Computed values

With r²SCAN, we obtain for Sr2PbO4 (I4/mmm) a directionally averaged hole effective mass (harmonic mean) of 0.915 m_e.

Calculations on In2Ga2SSe3 (Pm) (-2.4% biaxial strain in the (001) plane) with r2SCAN+D3(BJ) yield an electron effective mass m* of 0.22 m_e.

With HSE06, we obtain for K2HfBr5I (I4mm) a computed minimum direct energy gap of 3.687 eV and a median photon energy of the optical transitions of 8.678 eV.

Calculations on pyrochlore-type In2Si2O7 (at 10 gigapascals) with HSE06 yield an a-axis length of 9.308 angstrom, a calculated density of 6.552 g/cm3, a mean nearest-neighbor separation of 1.840 angstrom, a shortest Si–neighbor distance in the first coordination shell of 1.775 angstrom, a longest Si bond length in the first coordination shell of 1.775 angstrom and a ΔV/V0 of -3.464 %. Measurements on In2Si2O7 (C2/m) at ambient pressure find a density of 5112 kg/m³. Measurements on In2Si2O7 (Fd-3m) at ambient pressure find a = 9.413 Å (powder, X-ray diffraction).

Calculations on tetragonal MgZnC (P4222) with HSE06 yield an atomic volume of 12 Å³ per atom.

With PBEsol, we obtain for orthorhombic VMnCoNi (Pmmm) (remark: doubtful) a lowest Γ-point phonon frequency excluding acoustic modes (imaginary reported as negative) of 199.2 cm⁻¹.

Calculations on monoclinic BaSn2O3 (C2/c) with PBEsol yield a formation energy of -1.9 eV atom⁻¹.

With HSE06+D3(BJ), we obtain for ZrTiVSe6 (Cm) a formation energy of -1.2 eV atom⁻¹.

Calculations on hexagonal RbSrSb (P63/mmc) with HSE12 yield a computed minimum direct energy gap of 1.343 eV and a directionally averaged hole effective mass (harmonic mean) of 0.182 m_e.

With r²SCAN, we obtain for tetragonal LaMnTiSi2 (I-4m2) (remark: doubtful) an electronic DOS in a window of about ±0.2 eV centered on the Fermi energy of 0.676 states/eV per atom, a spin polarization around the Fermi energy of -41.03 %, a polycrystalline shear modulus in the Voigt-Reuss-Hill approximation of 59.16 GPa, a Young's modulus (Voigt–Reuss–Hill average) of 146.1 GPa, a stiffness matrix element C11 of 150.6 GPa and a stiffness matrix element C12 of 62.23 GPa.

Calculations on cubic Ba2IrO6 (Fm-3m) (biaxially strained by +1.5% in the (110) plane) with HISS yield a computed energy band gap of 0.0 eV.

Calculations on rhombohedral NaYSSe (R3m) (strained +4.5% in shear between [0001] and [1-100]) with HSE06+BSE yield a median photon energy of the optical transitions of 5.648 eV.

With GFN1-xTB (tight binding), we obtain for orthorhombic W3MoS8 (Imm2) (remark: doubtful: it relaxed to a cell whose proportions differ from the given one's by over 8%) an atomic volume of 17 Å³ per atom.

With r2SCANh, we obtain for tetragonal RbKCdO2 (I4mm) ((001) in-plane biaxial strain of +3%, no out-of-plane cell relaxation) a computed minimum direct energy gap of 2.729 eV and a median photon energy of the optical transitions of 7.011 eV.

Calculations on trigonal Nb3TeI7 (P3m1) ([11-20] axis strained uniaxially by +0.8%) with PET-OMAD-S+D3(BJ) (machine-learned potential) yield an atomic volume of 29 Å³ per atom.

With r²SCAN, we obtain for tetragonal Zr3VCN3 (P4/mmm) (remark: not the ground state) a magnetic moment of 0.2 μ_B/atom.